Computed values

GGA-PBEsol predicts that trigonal titanium aluminide (TiAl) (space group P-3m1, trigonal) has a volume per atom of 16.4 Å^3/atom.
DFT-LDA gives ScTi6W (space group P-6m2) a volume per atom of 16.4 Å^3/atom.
GGA-PBE gives orthorhombic Ba₂Fe₄MgSi₄ (space group Cmcm, orthorhombic) a volume per atom of 18.5 Å^3/atom.
DFT-LDA predicts that monoclinic Ge₂N₈Si₃Sn (space group C2/m, monoclinic) (+1.2% uniaxial deformation along [100]) has a volume per atom of 9.7 Å^3/atom.
DFT-LDA predicts that tetragonal O₅TiW (space group I4mm, tetragonal) has a volume per atom of 17.1 Å^3/atom.
rigid-ion Morse (force field) predicts that monoclinic MgO₇Si₂Sn (space group C2, monoclinic) has a volume per atom of 11.5 Å^3/atom.
GGA-PBE predicts that triclinic AlAs₂Li₃Mo₂O₁₄ (space group P-1, triclinic) (+1.2% uniaxial deformation along [001]) has a volume per atom of 11.7 Å^3/atom. Measurements on unstrained AlAs2Li3Mo2O14 (P-1) find a volume of 11.31 Å³/atom (298 K, diffraction).
GGA-PBEsol gives rhombohedral CSiTaW (space group R3m, rhombohedral) a volume per atom of 13.3 Å^3/atom.
EAM (force field) gives CoAg (space group Pm-3m) a volume per atom of 14.2 Å^3/atom.
AM05 predicts that Al2Te3 (space group Cc) has a volume per atom of 32.2 Å^3/atom.
GGA-PBE predicts that CdS (space group R3m) (started as R3m (form 1)) has a volume per atom of 26.1 Å^3/atom. In experiments on CdS (F-43m), the volume is 24.81 Å³/atom (diffraction).
GGA-PBEsol predicts that monoclinic InO₃Sc (space group Cm, monoclinic) has a volume per atom of 12.6 Å^3/atom.
SevenNet-l3i5 (machine-learned potential) predicts that zinc-blende aluminum phosphide has a volume per atom of 20.8 Å^3/atom.
GGA-PBE predicts that orthorhombic N₂TiW (space group Pmm2, orthorhombic) has a volume per atom of 9.9 Å^3/atom.
SevenNet-l3i5+D3(BJ) (machine-learned potential) predicts that trigonal Pt₂S₆Sn (space group P-31m, trigonal) ((0001) in-plane biaxial strain of -2%) has a volume per atom of 19.4 Å^3/atom.
r²SCAN gives orthorhombic MoSi₈V₂W (space group Cmm2, orthorhombic) a volume per atom of 13.0 Å^3/atom.
MACE-MPA-0 (machine-learned potential) gives cubic GaO₃Ti (space group Pm-3m, cubic) a volume per atom of 11.9 Å^3/atom.
PET-OMat-S (machine-learned potential) gives rhombohedral CdK₂O₆Se₂ (space group R-3m, rhombohedral) ((0001) in-plane biaxial strain of +0.5%) a volume per atom of 17.2 Å^3/atom. Measurements on unstrained CdK2O6Se2 (R-3m) find a volume of 16.14 Å³/atom (298 K, diffraction).
GGA-PBEsol predicts that cubic CuFeO₆Sr₂ (space group Fm-3m, cubic) has a volume per atom of 11.0 Å^3/atom.
GGA-PBE gives CsW2N6 (space group Fd-3m) a volume per atom of 17.2 Å^3/atom.
GGA-PBE predicts that monoclinic GeN₈Si₂Sn₃ (space group Pm, monoclinic) (-0.75% uniaxial deformation along [010]) has a volume per atom of 13.8 Å^3/atom.
PBE+D3(BJ) predicts that rhombohedral AuO₂V (space group R-3m, rhombohedral) (+0.75% uniaxial deformation along [0001]) has a volume per atom of 13.4 Å^3/atom.
AM05 gives cubic C₄MoTa₃ (space group Pm-3m, cubic) a volume per atom of 10.7 Å^3/atom.
PET-OMat-S (machine-learned potential) predicts that rhombohedral Co₃Fe₃Si₂ (space group R3m, rhombohedral) has a volume per atom of 11.1 Å^3/atom.
PET-OMat-S (machine-learned potential) gives tetragonal MoO₁₂Te₃ (space group P4/mmm, tetragonal) a volume per atom of 13.9 Å^3/atom.
GGA-PBE predicts that orthorhombic yttrium orthoaluminate (YAlO₃) (space group Imma, orthorhombic) (P = 9 GPa) has a volume per atom of 9.9 Å^3/atom. Experimentally, YAlO3 (P63/mmc) at ambient pressure has a volume of 12.34 Å³/atom (diffraction).
GGA-PBEsol gives NaAuTe (space group P63/mmc) a volume per atom of 26.1 Å^3/atom. In the lab, it shows a volume of 25.54 Å³/atom (diffraction).
GGA-PBEsol predicts that cubic CuNiPdSn (space group F-43m, cubic) (P = 2.5 GPa) has a volume per atom of 14.0 Å^3/atom.
GGA-PBEsol gives In2AlAs2Sb (space group Imm2) (+2.4% biaxial strain in the (010) plane) a volume per atom of 29.3 Å^3/atom.
GGA-PBE predicts that tetragonal Cl₆CuFeK₂ (space group P4/mmm, tetragonal) has a volume per atom of 24.1 Å^3/atom.
GGA-PBE gives orthorhombic Li₇Pb₂ (space group Cmmm, orthorhombic) a volume per atom of 18.7 Å^3/atom. Measurements on Li7Pb2 (P-3m1) find a volume of 18.66 Å³/atom (diffraction).
MACE-MPA-0 (machine-learned potential) predicts that rhombohedral bismuth ferrite (space group R3c, rhombohedral) (remark: not the ground state) has a volume per atom of 13.1 Å^3/atom. As measured, BiFeO3 (R3c) has a volume of 12.36 Å³/atom (296 K, diffraction).